Q: What does HSE06 hybrid DFT give for Ba3ZnTaNbO9 [P3m1] (with the lattice vectors of Sr3ZnTaNbO9)?
A: The calculated E_gap is 4.75 eV.

Q: What does r2SCAN meta-GGA give for GaB4P4Sb [Imm2]?
A: The a is 3.410 Å, the b is 3.413 Å, the unit-cell edge length c is 24.75 Å, the density is 4.135 g/cm³ and the mean nearest-neighbor separation is 2.062 Å.

Task: estimate the r2SCAN meta-GGA result for YPd5Se [P4/mmm] (-1.5% [001] uniaxial strain).
Answer: strain energy per atom 0.844 meV per atom and uniaxial normal stress (compression negative) -1.164 GPa

Task: estimate the r²SCAN+D3(BJ) result for CaSn2Zn3O6 [P4mm].
Answer: reflectance R at λ = 589 nm 18.60 %, index of refraction at 589 nm 2.485, extinction coefficient κ (λ = 589 nm) 0.260, index of refraction at 193 nm 1.646 and extinction coefficient κ (λ = 193 nm) 1.191

Task: estimate the rigid-ion Morse (force field) result for BaGe4O9 [P321] (-0.8% biaxial strain parallel to (11-20)).
Answer: volume 13.9 A^3/atom
As measured, unstrained BaGe4O9 (P3) has a volume of 13.17 Å³/atom (diffraction).

Task: estimate the BLYP+D3(BJ) result for Cd4SSe3 [Pmm2].
Answer: conduction-band effective mass 0.07 mₑ

Task: estimate the WC result for Cr2Mn3Al [P4/mmm] (at 10 GPa).
Answer: electronic density of states near the Fermi level (within about 0.2 eV) 0.675 states/eV per atom

Q: What does r2SCAN meta-GGA give for Lu8Fe2InGa5 [I4/mmm]?
A: The E_form is -0.40 eV/atom.